First-principles data

DFT-PBEsol run on corundum V2O3 (space group R-3c) finished: cell volume per atom = 9.4 Å³ per atom; vs experimental value: volume = 9.88 Å³/atom (diffraction)
DFT-r2SCAN run on gallium orthoniobate (GaNbO4) (space group #18), on the lattice of AlNbO4 finished: calculated bandgap energy = 2.67 eV
PBEsol+DMFT run on RuCo2Ag (space group P3m1), at 6 GPa finished: maximum dynamically screened moment of a d shell in the paramagnetic state = 1.020 μ_B, maximum equal-time d-shell moment = 1.700 μ_B, mass enhancement m*/m = 2.297
DFT-r2SCAN run on Zn2AuZr (space group #123) finished: formation energy from the elements = -0.32 eV atom⁻¹
DFT-PBEsol run on CdZr5 (space group #123) finished: K0 = 96 GPa
DFT-PBEsol run on HfCdN2 (space group #166) (remark: doubtful: two programs disagree under PBEsol) finished: static relative permittivity = 65.8
rVV10 run on Hf2ZrS3Se3 (space group P3m1), at 2 GPa (remark: without LO-TO splitting) finished: highest optical phonon frequency at Γ = 318 cm⁻¹
BLYP run on FeIr4 (space group I4/m) (remark: not the ground state) finished: density of states N(E) averaged over approximately EF ± 0.4 eV = 1.055 states/eV per atom, spin polarization near the Fermi level = -1.06 %, maximum atom-resolved spin moment = 2.909 μ_B
PET-MAD-S 1.6 (machine-learned potential) run on monoclinic gallium sesquioxide, -0.8% uniaxial strain along [100] finished: total energy per atom referenced to zero strain = 0.359 meV atom⁻¹, uniaxial stress (+ tensile, − compressive) = -1.368 GPa
DFT-PBEsol run on CuScSi (space group #194), -0.8% biaxial strain in the (0001) plane finished: cell volume per atom = 15.3 Å³ per atom
DFT-PBEsol run on Zn2AuHf (space group #225) finished: electrical resistivity at 300 K = 95.0 micro-ohm cm
SevenNet-0 (machine-learned potential) run on TiV5C3 (space group R3) (remark: doubtful: the cell is unstable against strain in DFT) finished: stiffness matrix element C44 = 58.03 GPa, Poisson's ratio (Hill) = 0.324, polycrystalline longitudinal sound velocity = 6.800 km/s, shear sound speed (polycrystalline) = 3.470 km/s, Debye temperature from elastic wave velocities = 515.1 K
DFT-HSE06 run on Hf2TaAu (space group P4/mmm) (remark: doubtful: it relaxed to a cell whose proportions differ from the given one's by over 8%) finished: formation energy from the elements = -0.24 eV atom⁻¹
DFT-PBEsol run on Cu2S (space group Pn-3m) (remark: without LO-TO splitting) finished: highest optical phonon frequency at Γ = 448 cm⁻¹
PBEsol+D3(BJ)+SOC run on Si4GeC3 (space group #215) finished: density of states N(E) averaged over approximately EF ± 0.2 eV = 0.133 states/eV per atom
LAK run on MoSiGe (space group #153) finished: cell volume per atom = 14.5 Å³ per atom
DFT-r2SCAN run on Pb3ZnSe4 (space group Amm2) finished: D_calc = 7.336 g/cm^3, mean nearest-neighbour (NN) spacing = 2.716 Å, lattice constant a = 4.258 Å, b = 11.70 Å, unit cell dimension c = 9.111 Å, average distance from the Pb site to its 4 nearest neighbors = 3.008 Å
DFT-HSE06 run on Bi2N (space group I41/amd) finished: calculated bandgap energy = 0.00 eV
PBEsol+DMFT run on CuIr2Ag (space group #123) finished: maximum dynamically screened moment of a d shell in the paramagnetic state = 0.017 μ_B, maximum equal-time d-shell moment = 0.407 μ_B, mass enhancement m*/m = 1.002
DFT-PBEsol run on Al3GaPAs3 (space group #160) finished: formation energy from the elements = -0.43 eV atom⁻¹
OFR2 run on W7Ge (space group #200) finished: density of states N(E) averaged over approximately EF ± 0.2 eV = 0.492 states/eV per atom
DFT (LDA) run on AlCd3Ca (space group #107), at 2 GPa finished: density of states N(E) averaged over approximately EF ± 0.2 eV = 0.463 states/eV per atom
SevenNet-l3i5 (machine-learned potential) run on Ca2OTe (space group #122) finished: formation energy from the elements = -2.15 eV atom⁻¹
DFT-HSE06 run on AlGaYAs3 (space group #20) (remark: doubtful: two programs disagree under PBEsol) finished: b = 17.51 Å
GFN1-xTB (tight binding) run on TiS3 (space group Cmcm), +0.75% biaxial strain in the (010) plane (remark: doubtful: it relaxed to a cell whose proportions differ from the given one's by over 8%; without LO-TO splitting) finished: highest optical phonon frequency at Γ = 494 cm⁻¹; vs experimental value: unstrained TiS3 (P21/m): highest zone-centre phonon = 562 cm⁻¹ (298 K, Ag mode, Raman)
PET-MAD-S 1.6+D3(BJ) (machine-learned potential) run on YPdAs (space group F-43m) (remark: without LO-TO splitting) finished: highest optical phonon frequency at Γ = 188 cm⁻¹
DFT-PBEsol run on RaSr2Se3 (space group P-3m1), -1% biaxial strain in the (11-20) plane finished: static relative permittivity = 12.2
PET-MAD-S 1.6 (machine-learned potential) run on PbHgCu2S2Te2 (space group #42) finished: formation energy from the elements = -0.21 eV atom⁻¹
OFR2 run on Zr2N (space group R-3m) finished: formation energy from the elements = -1.35 eV atom⁻¹
r²SCAN+D3(BJ) run on Na3ScY2O6 (space group #12) (remark: doubtful) finished: electron effective mass = 1.04 m_e
DFT-PBEsol run on lead scandium tantalum oxide (Pb2ScTaO6) (space group #123) finished: formation energy from the elements = -2.41 eV atom⁻¹
DFT-r2SCAN run on B3PAsSb (space group #156) finished: formation energy from the elements = 0.02 eV atom⁻¹